DFT results

rock-salt ZnTe (Fm-3m) by DFT-PBE → DOS within ~0.2 eV of E_F 0.509 states/eV per atom, Fermi-surface average of v_F 6.168 10⁵ m/s, shear modulus (VRH average) 20.62 GPa, E_VRH 55.03 GPa, elastic stiffness c11 91.27 GPa, elastic stiffness c12 37.29 GPa; vs experiment: ZnTe (F-43m): shear modulus = 23.4 GPa, Young's modulus = 60 GPa (polycrystal, 298 K)
ordered Ta0.875Nb0.125C (C2/m), +1% equibiaxial strain in (001) by PET-OMat-S (machine-learned potential) → atomic volume 11.4 Å^3/atom
PtS2 (P-3m1) by LAK → computed VBM–CBM gap 0.33 eV; vs experiment: band gap = 0.95 eV
Li2BiNbO6 (R-3) by PET-OMAD-S (machine-learned potential) → elastic stiffness c44 84.10 GPa, Voigt-Reuss-Hill Poisson ratio ν_VRH 0.247, polycrystalline longitudinal elastic wave velocity v_l 5.947 km s⁻¹, polycrystalline transverse sound velocity 3.447 km s⁻¹, Debye temperature from elastic constants 508.9 K